Computed values

Compound	Space group	Case	Functional	Remark	Calculated band-gap energy [eV]	experiment
SnTiMoTe6	Cm	+1% biaxial strain in the (001) plane	revTPSS	-	0.00	-
Fe₃Pt	Pm3̄m	-	MS2	doubtful	0.00	-
La₂WTe₆	R3̄	under an applied pressure of 1.5 GPa	LAK	-	0.00	-
GeSiCSn	P3m1	-	DFT-PBEsol	-	0.00	-
Li₂KInF₆	Fm3̄m	-	PBE0@PBE	-	7.13	-
AlIn₂Ga₃N₆	Cm	+1.5% strain along [100], no Poisson relaxation	HSE06@PBE	-	1.96	-
wurtzite zinc telluride	P6₃mc	(0001) in-plane biaxial strain of +0.5%	HSE06@PBE	-	1.90	ZnTe (P63mc): band gap = 2.3 eV (nanostructure, micro-photoluminescence of single nanowires at room temperature)
GeHf5N8	I-4	-	revPBE	-	1.72	-
K₂In₂IClBr₂	P4mm	-	PBE0	-	3.67	-
InGaSSe	P3m1	+2.4% biaxial strain parallel to (0001), zero out-of-plane strain	PBE0@PBE	-	1.46	-
NaFeO2	C2/m	-	DFT-HSE06	-	2.77	-
GeSiO4	P21/c	-	HSE06@PBE	-	4.96	-
SnAl₂HfO₆	P4/mmm	-	HSE06@PBE	-	2.80	-
Ba6CN2Te	P-6m2	-	DFT-HSE06	-	0.34	-
AlB₃Sb₄	P4̄3m	shear strain of +2.25% between the [001] and [110] directions	DFT-r2SCAN	doubtful: the gap is so narrow that the bands may be crossed or inverted	0.03	-
Ca₂ZrTiO₆	P4/mmm	-	DFT-PBE	-	2.41	-